[OFR2] PtRh4Ti5 (P4/mmm): ΔEf = -0.75 eV atom⁻¹
[MACE-MPA-0 (machine-learned potential)] hexagonal Pd3Ni3Ge2Si (No. 189): ΔEf = -0.51 eV atom⁻¹
[HSE06] cubic HfZrRh4 (No. 216): ΔEf = -0.73 eV atom⁻¹
[PET-OMat-S (machine-learned potential)] Zr3MoRu2 (P4/mmm): ΔEf = -0.42 eV atom⁻¹
[LDA] monoclinic HgAl2Se2Te2 (No. 5) (remark: doubtful: it includes the strain energy of another functional's geometry): ΔEf = -0.50 eV atom⁻¹
[BEEF-vdW] triclinic Au2Hg2Sc2TeS5 (No. 1) (remark: doubtful: it includes the strain energy of another functional's geometry): ΔEf = -0.70 eV atom⁻¹
[HSE06] Zr2Co (I4/mcm): ΔEf = -0.04 eV atom⁻¹; vs experiment: formation enthalpy -0.2736 eV/atom (298 K, direct synthesis calorimetry)
[PBEsol] tetragonal Pd5InAs (No. 123): ΔEf = -0.51 eV atom⁻¹
[PET-OMAD-S+D3(BJ) (machine-learned potential)] tetragonal Al2PSb (No. 122): ΔEf = -0.25 eV atom⁻¹
[LDA] rhombohedral In7P3As3Sb (No. 160) (remark: doubtful: it includes the strain energy of another functional's geometry): ΔEf = -0.17 eV atom⁻¹
[PBEsol] A15 Cr3Ir: ΔEf = -0.07 eV atom⁻¹
[r²SCAN+rVV10] trigonal Ge4S3Se3Te2 (No. 156): ΔEf = -0.13 eV atom⁻¹
[mBEEF] tetragonal CaAuAlSi2 (No. 119): ΔEf = -0.44 eV atom⁻¹
[HSE06] rhombohedral Ba2MgPd (No. 160) (remark: doubtful: it includes the strain energy of another functional's geometry): ΔEf = -0.41 eV atom⁻¹
[AM05] tetragonal BaAgGa3 (No. 119): ΔEf = -0.39 eV atom⁻¹
[PET-OMAD-S (machine-learned potential)] orthorhombic HfZrN (No. 65): ΔEf = -1.41 eV atom⁻¹
[HSE06] Pt5CdP (P4/mmm) (remark: doubtful: it includes the strain energy of another functional's geometry): ΔEf = -0.51 eV atom⁻¹
[LAK] Zr4PtCu (I422) (remark: doubtful: it includes the strain energy of another functional's geometry): ΔEf = -0.45 eV atom⁻¹
[rev-vdW-DF2] tetragonal ScZrRuAu (No. 99) (remark: doubtful: it includes the strain energy of another functional's geometry): ΔEf = -0.67 eV atom⁻¹
[r2SCAN] monoclinic TlNaTeBr4Cl2 (No. 5): ΔEf = -1.02 eV atom⁻¹
[HSE06] tetragonal AsVO4 (No. 141) (remark: doubtful: it includes the strain energy of another functional's geometry): ΔEf = -1.62 eV atom⁻¹
[r²SCAN+D3(BJ)-ATM] monoclinic In3Al2N3P2 (No. 8): ΔEf = -0.47 eV atom⁻¹
[r²SCAN+rVV10] tetragonal Ti2Ag2Cu2InAl (No. 115): ΔEf = -0.11 eV atom⁻¹
[r2SCAN] ScPdSi (P-6m2): ΔEf = -0.98 eV atom⁻¹
[SevenNet-0 (machine-learned potential)] monoclinic RbNaZnO2 (No. 15): ΔEf = -1.37 eV atom⁻¹
[r2SCAN] orthorhombic MoNi (No. 51): ΔEf = 0.02 eV atom⁻¹
[PET-OMAD-S+D3(BJ) (machine-learned potential)] tetragonal In5As4Sb (No. 119): ΔEf = -0.09 eV atom⁻¹
[PET-OMAD-S (machine-learned potential)] hexagonal CsNaS (No. 194): ΔEf = -1.04 eV atom⁻¹
[HSE06] TaZr3Mo3Al (R3) (remark: doubtful: it includes the strain energy of another functional's geometry): ΔEf = 0.01 eV atom⁻¹
[HSE06] trigonal GaSiO3 (No. 162) (remark: doubtful: it includes the strain energy of another functional's geometry): ΔEf = -2.37 eV atom⁻¹
[PBEsol] orthorhombic NbWCN (No. 38): ΔEf = -0.69 eV atom⁻¹
[r2SCAN] cubic ScAgPb (No. 216): ΔEf = -0.34 eV atom⁻¹